First-principles data

tetragonal InAl$_2$As$_2$Sb [#119], on the lattice of InAl2P2Sb by DFT-PBEsol => conduction-band effective mass 0.15 m_0
fcc Ir [Fm-3m], +2.4% uniaxial strain along [001] by DFT-r2SCAN => density of states N(E) averaged over approximately E$_F$ ± 0.2 eV 0.891 states/eV per atom, mean Fermi velocity ⟨v$_F$⟩ 8.114 10⁵ m/s, ħω_p (directional average) 10.61 eV, intraband plasma frequency ω$_p$ (E ∥ ab) 10.55 eV, c-axis unscreened plasma energy 10.73 eV, mean ρ$_0$ × λ over crystal directions 3.777 10⁻¹⁶ Ω m²; vs measured: Ir (Fm-3m): product of resistivity and mean free path 3.8 10⁻¹⁶ Ω m² (film, 295 K, by Fuchs' model, Fuchs-Sondheimer fit of resistivity against thickness)